DFT results

hexagonal hafnium mononitride (HfN) (P63/mmc), at the lattice parameters of NbN by DFT-PBEsol (remark: doubtful) → average v_F 5.529 10⁵ m/s
tetragonal Ag1 Ir2 Ni1 (P4/mmm) by DFT (LDA) (remark: doubtful) → average v_F 3.085 10⁵ m/s
Ag2Cd (R-3m), on the lattice of Ag2In by revPBE (remark: doubtful) → average v_F 11.74 10⁵ m/s
trigonal copper dialuminide (CuAl2) (P-3m1) by rSCAN (remark: doubtful) → average v_F 10.86 10⁵ m/s
Cu3Au-type PdCu3, +0.8% (001) biaxial strain by optB86b-vdW (remark: doubtful) → average v_F 6.924 10⁵ m/s
tetragonal ordered In0.5Ga0.5P (P4/mmm) by DFT-PBEsol (remark: doubtful) → average v_F 6.674 10⁵ m/s
cubic trinickel silicide (Ni3Si) (Pm-3m), pressure: 3 GPa by DFT-r2SCAN → average v_F 1.729 10⁵ m/s, polarization-averaged intraband plasma energy 1.992 eV, direction-averaged ρλ 22.53 10⁻¹⁶ Ω m²
Ti2CuGa (P4/mmm), on the lattice of Ti2CuAl by vdW-DF (remark: doubtful) → average v_F 2.530 10⁵ m/s
CrB-type calcium monosilicide, pressure: 8 GPa by DFT-PBEsol (remark: doubtful) → average v_F 3.415 10⁵ m/s
L12 YIn3, -3% (001) biaxial strain by WC (remark: doubtful) → average v_F 6.796 10⁵ m/s
alpha-Zr (P63/mmc) by DFT (LDA) (remark: doubtful) → average v_F 2.910 10⁵ m/s
tetragonal Ca1 Cu1 Se2 (P4/mmm) by DFT (LDA) → average v_F 5.872 10⁵ m/s
cubic La1 Zn3 (Pm-3m) by rev-vdW-DF2 (remark: doubtful) → average v_F 3.192 10⁵ m/s
hexagonal lanthanum monosulfide (LaS) (P63/mmc) by DFT (LDA) → average v_F 3.814 10⁵ m/s
trigonal Ag1 Al2 Cu1 (P3m1) by WC → average v_F 8.562 10⁵ m/s
AgIn3 (P-6m2) by optB88-vdW (remark: doubtful) → average v_F 10.24 10⁵ m/s
B1 lanthanum antimonide by DFT-PBEsol → average v_F 5.032 10⁵ m/s, direction-averaged ρλ 96.33 10⁻¹⁶ Ω m²
AuCu3-type ScGa3, -2.25% (111) biaxial strain by DFT-r2SCAN (remark: doubtful) → average v_F 6.338 10⁵ m/s
orthorhombic barium monosilicide (BaSi) (Cmcm) by DFT-PBE (remark: doubtful) → average v_F 2.789 10⁵ m/s
hexagonal nickel(II) telluride by DFT (LDA) → average v_F 5.348 10⁵ m/s
cubic Ag2 Sn1 Y1 (Fm-3m), at the lattice parameters of YPd2Sn by DFT-PBEsol (remark: doubtful) → average v_F 8.395 10⁵ m/s
SrSi (Cmcm), on the lattice of BaSi by DFT-r2SCAN (remark: doubtful) → average v_F 3.814 10⁵ m/s
hexagonal Ag1 Ga1 (P-6m2) by DFT-PBE → average v_F 11.74 10⁵ m/s, polarization-averaged intraband plasma energy 7.707 eV, intraband plasma energy for polarisation parallel to the basal plane 7.660 eV, Drude plasma energy ħω_p along the c axis 7.801 eV, direction-averaged ρλ 10.45 10⁻¹⁶ Ω m², product of resistivity and electron mean free path in the ab plane 10.50 10⁻¹⁶ Ω m²
D022 vanadium trialuminide (I4/mmm), +3% (001) biaxial strain by LAK → average v_F 2.218 10⁵ m/s
NiAs-type zirconium monotelluride (P63/mmc) by DFT-PBEsol (remark: doubtful) → average v_F 3.262 10⁵ m/s, polarization-averaged intraband plasma energy 2.688 eV, Drude plasma energy ħω_p along the c axis 2.762 eV
hexagonal Al2 Cu1 Ir1 (P-6m2), at the lattice parameters of AgCuAl2 by DFT (LDA) (remark: doubtful) → average v_F 5.023 10⁵ m/s
L11 PtCu, +1% (0001) biaxial strain by DFT-PBEsol → average v_F 7.122 10⁵ m/s, polarization-averaged intraband plasma energy 6.845 eV, intraband plasma energy for polarisation parallel to the basal plane 7.667 eV, Drude plasma energy ħω_p along the c axis 4.797 eV, direction-averaged ρλ 8.431 10⁻¹⁶ Ω m², product of resistivity and electron mean free path in the ab plane 6.820 10⁻¹⁶ Ω m²
L12 TiPd3 (Pm-3m), -1.6% uniaxial strain along [001] by DFT-r2SCAN → average v_F 2.718 10⁵ m/s, polarization-averaged intraband plasma energy 2.692 eV, intraband plasma energy for polarisation parallel to the basal plane 2.729 eV, Drude plasma energy ħω_p along the c axis 2.617 eV, direction-averaged ρλ 31.16 10⁻¹⁶ Ω m², product of resistivity and electron mean free path in the ab plane 31.23 10⁻¹⁶ Ω m²
cubic rhenium trioxide, pressure: 5 GPa by DFT-PBEsol → average v_F 8.899 10⁵ m/s, polarization-averaged intraband plasma energy 5.898 eV, direction-averaged ρλ 12.88 10⁻¹⁶ Ω m²; vs experiment: ReO3 (Pm-3m) at ambient pressure: plasma energy = 5.5 eV
hexagonal Cu2 Mo1 Ti1 (P-6m2) by DFT-PBE (remark: doubtful) → average v_F 2.874 10⁵ m/s
hexagonal ordered Hf0.5Ti0.5N (P-6m2) by DFT-PBE (remark: doubtful) → average v_F 3.992 10⁵ m/s
CsCl-type IrAl, pressure: 10 GPa by DFT-PBEsol → average v_F 4.947 10⁵ m/s, G_H 118.7 GPa, Hill Young's modulus E_H 313.8 GPa, second-order elastic constant C11 395.4 GPa, second-order elastic constant C12 244.0 GPa, second-order elastic constant C44 160.4 GPa